Compound	Symmetry	System	Functional	Remark	Result	experimental value
CsK2Bi	Fm-3m	-	r2SCAN	-	computed band gap 1.0 eV	-
Mg2NiZn	C2/m	-	r2SCAN	-	E_form -0.1 eV atom⁻¹	-
LiAl2	Fd-3m	-	r2SCAN	-	magnetic moment 0.0 μB per atom	-
zinc-blende BeSe	F-43m	-	r2SCAN	-	cell volume per atom 17 Å^3/atom	-
CrO(SO4)	Cm	-	r2SCAN+U	-	magnetic moment 0.0 μB per atom	-
Zr3Fe2H8	Cmmm	-	r2SCAN	-	E_form -0.4 eV atom⁻¹	-
ZnVF4	Cmmm	-	r2SCAN+U	-	cell volume per atom 12 Å^3/atom	-
ZrTa6Nb2S	P4/nmm	spin-paired calculation	PBE	-	cell volume per atom 18 Å^3/atom	-
RbMoN2	R-3m	spin-paired calculation	PBE	-	cell volume per atom 14 Å^3/atom	-
FrKAu2Cl6	P2_1/m	-	HSEsol	-	cell volume per atom 30 Å^3/atom	-
CsTlCd2Cl6	P-6m2	-	r2SCAN	-	E_form -1.5 eV atom⁻¹	-
Sb2Te3Se	P-1	-	r2SCAN+rVV10	-	calculated density 6.17 g/cm³; energy above the convex hull of competing phases 44 meV per atom; cohesive energy E_c 2.75 eV atom⁻¹; DOS at E_F 0.31 per eV per atom	-
Ti2WO7	P21/m	-	a learned potential, on a structure that the potential relaxed and DFT didn't	-	MLIP-relaxed volume (no DFT relaxation) 11.70 Å^3/atom; formation energy from a machine-learning potential on its own relaxed structure without DFT relaxation -2.807 eV atom⁻¹; energy relative to competing phases from a machine-learning potential, on a geometry optimized with the potential but not with DFT 38 meV per atom	-
MgZrOsSn	F-43m	-	r2SCAN	-	cell volume per atom 18 Å^3/atom	-
Sr2GaTaO6	I4/m	-	r2SCAN	-	cell volume per atom 12 Å^3/atom	volume 12.27 Å³/atom (298 K, diffraction)
Cs12Cu11O12	C2	-	r2SCAN	-	cell volume per atom 26 Å^3/atom	-
MnB2O4	I-42d	-	r2SCAN+U	-	maximum local magnetic moment 4.40 μ_B; saturation magnetization 0.00 T; lowest energy among non-FM spin configurations, referenced to FM -4 meV per magnetic atom	-
BaZnGa	P6_3/mmc	-	r2SCAN	-	magnetic moment 0.0 μB per atom	-
BaFeSiO4	Cc	-	r2SCAN+U	-	cell volume per atom 15 Å^3/atom	-
RbNaCdTe2	I-4m2	-	r2SCAN	-	cell volume per atom 35 Å^3/atom	-
NaFeSiF7	C2/m	-	r2SCAN	the magnetic order is undecided	magnetic moment 0.0 μB per atom	-
LiZnGaO3	P2_1/c	-	r2SCAN	-	cell volume per atom 12 Å^3/atom	-
KSbSe2	C2/c	-	r2SCAN+rVV10	-	cell volume per atom 32 Å^3/atom	KSbSe2 (P-1): volume 30.48 Å³/atom (diffraction)
Li4LaGe2	Cmmm	-	the learned potential PET-MAD, at its own relaxed structure and not DFT's	-	mean atomic volume of the MLFF-optimized structure 19.31 Å^3/atom; MLIP formation energy (MLIP-relaxed structures) -0.492 eV atom⁻¹; MLIP energy above competing phases (MLIP-relaxed structures) 74 meV per atom	-